Computed values

HSE06@PBE predicts that the point defect Bi$_\text{Mo}$ (next to 4 S and 2 Se) in a sheet of MoSSe (8.33% Bi-doped) has a computed max. energy gap near E$_F$ of 0.635 eV, a computed gap between the highest occupied and lowest unoccupied levels of 0.635 eV, a total magnetic moment per cell of 1 μ_B and a maximum local spin moment of 0.252 μ_B. PET-OMAD-S (machine-learned potential) predicts that the neutral point defect V$_\text{Al}$ in AlCu (space group P4/mmm) (biaxially strained by +1.5% in the (001) plane, supercell of 32 atoms, copper-rich) has an E$_{form}$ of 0.39 eV. PBEsol predicts that the ordered BiSbSe$_{0.5}$Te$_{2.5}$(010) surface (space group Cm) (t$_{film}$ = 6.4 Å) has a VBM depth below vacuum of 4.61 eV. PBE gives Ti$_4$InC$_2$Sb (space group P-6m2) a density of states within about 0.4 eV of the Fermi energy of 0.521 states/eV per atom. PBE gives the (010) surface of Pt3Ge (space group C2/m) (3.9 Å film) a density of states within about 0.2 eV of the Fermi energy of 0.799 states/eV per atom. r2SCAN predicts that In$_2$Al$_4$NAs$_5$ (space group P3m1) has a computed gap between the highest occupied and lowest unoccupied levels of 0.000 eV. PBEsol+U gives the ilmenite NiTiO$_3$(0001) surface (space group R-3) (t$_{film}$ = 4.6 Å) a maximum local spin moment of 1.706 μ_B. r2SCAN gives InGaSc2N4 (space group P3m1) a length of lattice vector a of 3.463 Å and a unit cell dimension c of 10.72 Å. PBEsol predicts that RuRh (space group C2/m) has a mean atomic volume of 13.4 Å³ per atom. In the lab, TiSi2 (Fddd) shows a work function of 3.95 eV. LDA predicts that the (010) surface of C54 TiSi2 (space group Fddd) (6.1 Å film) has a work function of 4.91 eV. MACE-MPA-0 (machine-learned potential) predicts that Sc$_2$InN$_3$ (space group I4/mmm) has a mean atomic volume of 12.0 Å³ per atom. When TiN (Fm-3m) is measured, the work function is 4.5 eV (approximate value). RPBE gives the rock-salt TiN(001) surface (space group Fm-3m) (t$_{film}$ = 6.4 Å) a work function of 2.59 eV. r2SCAN predicts that a neutral Na vacancy in NaSi2N3 (space group Cm) (36-atom cell) (remark: doubtful) has a total magnetic moment per cell of 0.481 μ_B and a maximum local spin moment of 0.092 μ_B. PBEsol predicts that the (100) surface of TaNbP2 (space group Imm2) (5.0 Å film) has a work function of 4.58 eV. PBEsol predicts that the point defect Nb$_\text{Ta}$ in a sheet of TaIrTe$_4$ (25% Nb-doped) has an electron affinity χ of 4.42 eV. LDA gives Sn substituting for In in InGaAl2P4 (space group P-42m) (1 in 4) an energy of substitution of 1.22 eV. PBE+D3(BJ) gives CdCl2 (space group R-3m) (remark: doubtful) a harmonic average of the effective mass of holes over crystal directions of 1.317 m_0. Experimentally, GeSe (Pnma) has a smallest direct gap of 1.52 eV (nanostructure, 4 layers, diffuse reflectance). r2SCAN predicts that a 2D sheet of alpha-GeSe (space group Pnma) (layer count 1) has a computed direct gap E$_g$,dir of 1.278 eV. In experiments on bulk NaPb3 (cubic, Pm-3m), the band gap is 0 eV (a metal, no gap). r2SCAN predicts that the L12 NaPb$_3$(111) surface (t$_{film}$ = 16.8 Å) has a computed bandgap energy of 0.00 eV. PBE gives Sb substituting for S in LiScS2 (space group R-3m) (1 in 14) a total magnetic moment per cell of 0.932 μ_B and a maximum local spin moment of 0.235 μ_B. PBE gives the (11-20) surface of Sn2SeTe (space group R-3m) (4.3 Å film) an electron affinity χ of 3.67 eV. PET-OMat-S (machine-learned potential) predicts that Nb$_2$VSn (space group Ama2) (remark: without LO-TO splitting) has a top zone-centre optical mode of 225 cm^-1. PBEsol predicts that the C(001) surface (space group Ia-3) (8.9 Å thick hydrogen-passivated film) has a nucleus-to-nucleus film thickness excluding hydrogen atoms of 7.415 Å and a minimum interatomic distance excluding H atoms of 1.451 Å. PBE predicts that the (010) surface of GaAlSb2 (space group Pmc21) (22.7 Å film) has an electron affinity χ of 4.03 eV. PBEsol gives TiCo (space group Pm-3m) (remark: doubtful) a magnetic moment of 0.00 Bohr magnetons per atom. PBEsol gives LiZnPTeSe$_3$ (space group P1) a mean atomic volume of 25.6 Å³ per atom. r2SCAN predicts that the CaEu(11-20) surface (space group P-6m2) (t$_{film}$ = 11.7 Å) has a magnetic moment of 4.09 Bohr magnetons per atom. LDA predicts that the ordered Cd$_{0.5}$Zn$_{0.5}$S(11-20) surface (space group P3m1) (t$_{film}$ = 5.9 Å) has a VBM depth below vacuum of 6.19 eV. Experimentally, ZnS (P63mc) has a = 3.82, c = 6.26 Å (hexagonal) and a density of 4.09 g/cm³ (wurtzite 2H, X-ray density). PBE predicts that hexagonal ZnS has a length of lattice vector a of 3.843 Å, a unit cell dimension c of 6.302 Å, a ρ of 4.016 g/cm3, a nearest-neighbor distance averaged over all atoms of 2.355 Å and a minimum atomic pair distance r$_{min}$ of 2.355 Å. HSEsol predicts that a 2D sheet of HfSeTe (space group P2/m) (layer count 1) (remark: doubtful: the step to a band edge, which was taken from another method's bands, may not hold here) has a computed bandgap energy of 0.00 eV. Experiment gives CdS (P63mc) an ionisation energy of 7.26 eV (photoemission). PBE gives the (10-10) surface of wurtzite CdS (space group P63mc) (7.3 Å film) a VBM depth below vacuum of 5.96 eV. PBEsol predicts that the neutral point defect V$_\text{Si}$ (next to 2 Mo, 5 Si and 3 W) in W$_2$MoSi$_6$ (space group C2/m) (27-atom supercell, referenced to the pure elements) has an E$_{form}$ of 3.05 eV.